SevenNet-l3i5 (machine-learned potential) run on Ca4In5Y (P4/mmm) finished: bulk modulus B = 38 GPa
PBEsol run on GeO6SnZn2 (R3) finished: bulk modulus B = 203 GPa
PBEsol run on Ir2PdTi3 (P4/mmm) finished: bulk modulus B = 216 GPa
PBEsol run on RhNi4 (I4/mmm) finished: bulk modulus B = 236 GPa
PET-OMAD-S (machine-learned potential) run on Ag2STe2 (C2/m) finished: bulk modulus B = 51 GPa
EAM (force field) run on AuTaW (P4/nmm) (remark: doubtful: it relaxed to a cell whose proportions differ from the given one's by over 8%) finished: bulk modulus B = 185 GPa
MACE-MPA-0 (machine-learned potential) run on Ba2Sb2As3P (P1) finished: bulk modulus B = 30 GPa
PBEsol run on Y3Cu2Au (P4/mmm) finished: bulk modulus B = 84 GPa
PBEsol run on RuScTa2 (Immm) finished: bulk modulus B = 178 GPa
rigid-ion Morse (force field) run on O4SnSr2 (Fddd) finished: bulk modulus B = 56 GPa [experiment: O4SnSr2 (I4/mmm): bulk modulus = 122 GPa (powder, synchrotron XRD in a diamond anvil cell)]
PBEsol run on AgCl6InRb (C2) finished: bulk modulus B = 15 GPa
PET-OMAD-S (machine-learned potential) run on Cd3HgSeTe3 (Cm) finished: bulk modulus B = 42 GPa
MACE-MPA-0 (machine-learned potential) run on CuFe3Sc2 (P63/mmc) finished: bulk modulus B = 117 GPa
MACE-MPA-0 (machine-learned potential) run on Ga2Mn5Zn (I4/mmm) finished: bulk modulus B = 116 GPa
PBEsol run on Pt2SrZr (P4/mmm) finished: bulk modulus B = 98 GPa
r2SCAN run on D019 Ir3W finished: bulk modulus B = 381 GPa
Stillinger-Weber (force field) run on CdHg2STe2 (Imm2) finished: bulk modulus B = 47 GPa
SevenNet-l3i5 (machine-learned potential) run on SrTe (P63/mmc) finished: bulk modulus B = 30 GPa [experiment: SrTe (Fm-3m): bulk modulus = 40 GPa]
r2SCAN run on Y5Ir2O12 (C2/m) (remark: doubtful) finished: bulk modulus B = 164 GPa
r2SCAN run on Au2CaP2Sr3 (Cm) finished: bulk modulus B = 34 GPa
MACE-MPA-0 (machine-learned potential) run on MgP2Zn2 (P-3m1) finished: bulk modulus B = 77 GPa
r2SCAN run on CrN5Nb4 (I4/m) finished: bulk modulus B = 306 GPa
PET-OMat-S (machine-learned potential) run on Cd3Zn2Se3S2 (Cm) finished: bulk modulus B = 51 GPa
PET-MAD-S 1.6 (machine-learned potential) run on CsF6LiZr (P312) finished: bulk modulus B = 27 GPa
PBEsol run on KMgSbBr4Cl2 (C2) finished: bulk modulus B = 14 GPa
PBEsol run on Hf6Zr2N (Fm-3m) finished: bulk modulus B = 124 GPa
MACE-MPA-0 (machine-learned potential) run on CoCrAs2 (Pmn21) finished: bulk modulus B = 113 GPa
HSE06 run on Al3Au4GaZr4 (P-43m) finished: bulk modulus B = 128 GPa
PBEsol+D3 run on TlGaSe2 (I4/mcm) finished: bulk modulus B = 38 GPa
PET-OMat-S (machine-learned potential) run on CHf2Si (P63/mmc) finished: bulk modulus B = 162 GPa
PBEsol run on GdLa2O3 (P-3m1) finished: bulk modulus B = 142 GPa
PBEsol run on BaPdSr3 (Cmc21) finished: bulk modulus B = 15 GPa